Computed values

| Formula | Space group | Case | Method | Result | measured |
|---|---|---|---|---|---|
| FeLi$_{3}$ | Pm-3m, cubic | - | PBE | density 2.080 g/cm³; mean distance to the nearest neighbour 2.787 Å; lattice constant a 3.941 Å; mean distance from the Li site to its 12 nearest neighbours 2.787 Å | - |
| ordered Cs$_{0.75}$Li$_{0.25}$Ge | Pnma, orthorhombic | - | PBEsol | density 4.245 g/cm³; mean distance to the nearest neighbour 2.994 Å; lattice constant a 8.070 Å; lattice constant b 10.09 Å; lattice constant c 13.38 Å; mean distance from the Cs site to its first shell of neighbours 4.032 Å | - |
| CdMg$_{2}$CoO$_{4}$ | Pm, monoclinic | - | PBEsol | density 4.615 g/cm³; mean distance to the nearest neighbour 1.982 Å; lattice constant a 5.305 Å; lattice constant b 3.316 Å; lattice constant c 5.810 Å; β of the conventional cell 90.75 ° | - |
| VW$_{2}$N$_{3}$ | R32, rhombohedral | R32 order with 42% unlike pairs | LDA | density 13.68 g/cm³; mean distance to the nearest neighbour 2.104 Å; lattice constant a 4.843 Å; lattice constant c 16.52 Å | - |
| V$_{2}$WMoTe$_{8}$ | P-6m2, hexagonal | - | rev-vdW-DF2 | density 7.695 g/cm³; mean distance to the nearest neighbour 2.717 Å; lattice constant a 3.559 Å; lattice constant c 27.60 Å; mean distance from the Te site to its 3 nearest neighbours 2.718 Å | - |
| Zn$_{2}$PdAl | F-43m, cubic | - | PBEsol | density 7.796 g/cm³; mean distance to the nearest neighbour 2.634 Å; lattice constant a 6.083 Å; mean distance from the Zn site to its 8 nearest neighbours 2.634 Å | - |
| MnPtSn | P4$_{2}$/mmc, tetragonal | - | r²SCAN | density 10.05 g/cm³; mean distance to the nearest neighbour 2.708 Å; lattice constant a 4.312 Å; lattice constant c 6.555 Å; mean distance from the Sn site to its 10 nearest neighbours 2.959 Å | - |
| Sr2ZrTiO6 | I4/m | - | PBE | density 5.178 g/cm³; mean distance to the nearest neighbour 2.122 Å; lattice constant a 5.681 Å; lattice constant c 8.154 Å; mean distance from the Ti site to its 6 nearest neighbours 1.981 Å | - |
| ordered Hf$_{0.5}$Zr$_{0.5}$ | Pm-3m, cubic | at 3 GPa | PBEsol | density 10.69 g/cm³; mean distance to the nearest neighbour 3.008 Å; shortest distance from Zr to another atom 3.008 Å | - |
| CaCdSn | P-62m, hexagonal | - | PBEsol | density 5.852 g/cm³; mean distance to the nearest neighbour 3.016 Å; lattice constant a 7.576 Å; lattice constant c 4.644 Å; mean distance from the Sn site to its 9 nearest neighbours 3.107 Å | a = 7.627, c = 4.7 Å (single crystal, powder XRD) |
| ZnSiCS | P3m1 | - | PBEsol | density 4.128 g/cm³; mean distance to the nearest neighbour 2.032 Å; lattice constant a 3.290 Å; lattice constant c 5.902 Å; mean distance from the Zn site to its first shell of neighbours 2.012 Å | - |
| K$_{4}$SnS$_{4}$ | P-43m, cubic | +1.5% biaxial strain in the (001) plane | PBE | density 2.305 g/cm³; mean distance to the nearest neighbour 2.800 Å; shortest distance from Sn to its first shell of neighbours 2.436 Å; longest distance from Sn to its first shell of neighbours 2.436 Å; strain normal to the (001) plane -0.931 % | - |
| PtSeTe | P-3m1, trigonal | P-3m1 order with 25% unlike pairs | r2SCAN+D3(BJ) | density 9.805 g/cm³; mean distance to the nearest neighbour 2.607 Å; lattice constant a 3.899 Å; lattice constant c 20.67 Å | - |
| ordered Cd$_{0.5}$Hg$_{0.5}$Br$_{2}$ | C2/m, monoclinic | - | PBE+D3(BJ) | density 5.928 g/cm³; mean distance to the nearest neighbour 2.808 Å; lattice constant a 12.77 Å; lattice constant b 4.034 Å; lattice constant c 6.997 Å; β of the conventional cell 100.4 ° | - |
| Pb2HfTiO6 | P4/mmm | - | LDA | density 9.629 g/cm³; mean distance to the nearest neighbour 2.121 Å; lattice constant a 4.004 Å; lattice constant c 7.924 Å; mean distance from the Hf site to its 6 nearest neighbours 2.023 Å | - |
| HfZrCu$_{6}$B | P4mm, tetragonal | - | PBE | density 8.922 g/cm³; mean distance to the nearest neighbour 2.387 Å; lattice constant a 3.736 Å; lattice constant c 8.826 Å; mean distance from the Cu site to its first shell of neighbours 2.654 Å | - |
| NbMo3S4Se4 | Pm | - | PBE+D3(BJ) | density 6.067 g/cm³; mean distance to the nearest neighbour 2.449 Å; lattice constant a 5.631 Å; lattice constant b 3.255 Å; lattice constant c 12.32 Å; β of the conventional cell 91.06 ° | - |
| HfSi$_{3}$O$_{8}$ | P3m1, trigonal | - | PBEsol | density 2.731 g/cm³; mean distance to the nearest neighbour 1.639 Å; lattice constant a 5.441 Å; lattice constant c 9.265 Å; mean distance from the Hf site to its 4 nearest neighbours 1.900 Å | - |
| Mo$_{2}$Cr$_{2}$CN$_{3}$ | P-6m2, hexagonal | P-6m2 order with 20% unlike pairs | PBEsol | density 8.067 g/cm³; mean distance to the nearest neighbour 2.071 Å; lattice constant a 2.794 Å; lattice constant c 21.32 Å | - |
| GdB$_{12}$ | Fm-3m, cubic | -1% uniaxial strain along [110] | PBEsol | density 4.599 g/cm³; mean distance to the nearest neighbour 1.794 Å; shortest distance from B to its first shell of neighbours 1.703 Å; longest distance from B to its first shell of neighbours 1.782 Å; mean transverse strain 0.139 % | unstrained GdB12 (cubic, Fm-3m): density = 4.475 g/cm³ |
| Hf$_{2}$SnO$_{6}$ | P-3m1, trigonal | - | PBEsol | density 9.782 g/cm³; mean distance to the nearest neighbour 2.180 Å; lattice constant a 3.543 Å; lattice constant c 8.926 Å; mean distance from the Sn site to its 8 nearest neighbours 2.196 Å | - |
| CsCu$_{2}$I$_{3}$ | Cmcm, orthorhombic | - | PBE | density 4.579 g/cm³; mean distance to the nearest neighbour 2.856 Å; lattice constant a 11.58 Å; lattice constant b 14.66 Å; lattice constant c 5.472 Å; mean distance from the I site to its first shell of neighbours 2.679 Å | density = 5.01 g/cm³ (single crystal), a = 10.505, b = 13.147, c = 6.072 Å (diffraction, on the paper's own axes) |
| NiAs-type NiTe | P63/mmc | - | PBE | density 8.323 g/cm³; mean distance to the nearest neighbour 2.660 Å; lattice constant a 4.028 Å; lattice constant c 5.290 Å; mean distance from the Ni site to its 8 nearest neighbours 2.668 Å | density = 8.37 g/cm³ (NiAs type, powder, X-ray density), a = 3.98 Å (hP4) |
| LuAlO3 | R-3 | - | LDA | density 7.824 g/cm³; mean distance to the nearest neighbour 1.938 Å; lattice constant a 5.120 Å; lattice constant c 14.02 Å; mean distance from the Lu site to its 6 nearest neighbours 2.210 Å | LuAlO3 (perovskite, Pnma): density = 8.34 g/cm³ (single crystal) |
| PtCaO$_{2}$ | R-3m, rhombohedral | - | PBEsol | density 7.461 g/cm³; mean distance to the nearest neighbour 1.991 Å; lattice constant a 3.314 Å; lattice constant c 18.75 Å; mean distance from the Ca site to its 6 nearest neighbours 2.274 Å | - |
| ordered Hg$_{0.8}$Zn$_{0.2}$Se | R3m, rhombohedral | - | PBEsol | density 7.584 g/cm³; mean distance to the nearest neighbour 2.592 Å; lattice constant a 4.269 Å; lattice constant c 52.55 Å; mean distance from the Se site to its 4 nearest neighbours 2.621 Å | - |
| ordered Sn$_{0.5}$Ge$_{0.5}$Te | Pmc2$_{1}$, orthorhombic | - | rVV10 | density 5.802 g/cm³; mean distance to the nearest neighbour 2.869 Å; lattice constant a 4.393 Å; lattice constant b 4.752 Å; lattice constant c 12.24 Å; mean distance from the Te site to its 3 nearest neighbours 2.943 Å | - |
| alpha-PbO2-type SnO$_{2}$ | Pbcn, orthorhombic | - | PBEsol | density 7.027 g/cm³; lattice constant a 4.735 Å; lattice constant b 5.742 Å | a = 4.714, b = 5.727, c = 5.214 Å (powder, X-ray diffraction, on the paper's own axes); SnO2 (cassiterite, P42/mnm): density = 6.9 g/cm³ (specific gravity) |
| PbGe | I-4m2 | - | PBE | density 8.799 g/cm³; mean distance to the nearest neighbour 2.980 Å; lattice constant a 5.741 Å; lattice constant c 3.204 Å; mean distance from the Ge site to its 6 nearest neighbours 3.055 Å | - |
| zinc-blende ZnSe | F-43m, cubic | +2% biaxial strain in the (001) plane | PBEsol | density 5.271 g/cm³; mean distance to the nearest neighbour 2.455 Å; shortest distance from Zn to its first shell of neighbours 2.455 Å; longest distance from Zn to its first shell of neighbours 2.455 Å; strain normal to the (001) plane -2.435 % | unstrained ZnSe (F-43m): density = 5.27 g/cm³ (300 K) |
| Tl2LiInCl6 | P4/mmm | - | PBEsol | density 4.815 g/cm³; mean distance to the nearest neighbour 2.625 Å; lattice constant a 5.035 Å; lattice constant c 10.11 Å; mean distance from the Tl site to its 4 nearest neighbours 3.188 Å | - |
| PtCu | P-6m2, hexagonal | - | PBEsol | density 15.97 g/cm³; mean distance to the nearest neighbour 2.647 Å; lattice constant a 2.692 Å; lattice constant c 4.286 Å; mean distance from the Pt site to its 12 nearest neighbours 2.670 Å | PtCu (hongshiite, R-3m): density = 15.63 g/cm³ |